a Ni2 Pd1 Ta1(001) slab (space group P21/m) (slab: large) was studied in BEEF-vdW, on RPBE's structures, where its E_ads(C) from BEEF-vdW equals 3.10 eV, its E_ads(O) from BEEF-vdW equals -0.97 eV and its ΔE_C* − ΔE_O* from BEEF-vdW equals 4.07 eV.
Within r2SCAN+rVV10, Ge3SbAs2 (space group C2/m) is found to have a volume of 25.1 Å³/atom.
Within r2SCAN meta-GGA, Bi1 C2 In1 Zr3 (space group P3m1) is found to have a calculated VBM–CBM gap of 0.00 eV.
Ti6Ge5 (space group Ibam) was studied in r2SCAN meta-GGA, where its net magnetization equals 0.00 μ_B/atom.
PtSbP (space group P213) was studied in HSE06 hybrid DFT, where its calculated VBM–CBM gap equals 0.82 eV.
ZrSb2 (zirconium diantimonide) (space group I4/mcm) was studied in r2SCAN, harmonic, where its lowest Γ-point optical phonon frequency (r2SCAN, negative if imaginary) equals 53 1/cm, its r2SCAN wavenumber of the highest optical mode at Γ excluding the non-analytical term equals 246 1/cm, its softest cell-doubling zone-boundary phonon in r2SCAN (imaginary frequencies given as negative) equals 60 1/cm, its frequency of the most unstable phonon mode from r2SCAN (negative, or 0 if all modes are stable) equals 0 1/cm, its maximum phonon energy ħω_max (r²SCAN) equals 246 1/cm and its average phonon frequency ⟨ω⟩ calculated with r2SCAN equals 135 1/cm.
Within a hybrid's calculation of manganese's light (HSE06 ΔSCF on r2SCAN+U's structure, scaled to measurement), As1 Ca2 Ge2 Mg2 O12 Y1 (space group I41/acd) (ion: Mn2+, site: Mg) is found to have a photon energy of Mn(II) emission of 1.63 eV.
Within r2SCAN meta-GGA, the (001) surface of CrTi2VN4 (space group I-4m2) is found to have a surface formation energy of 1.53 J m⁻².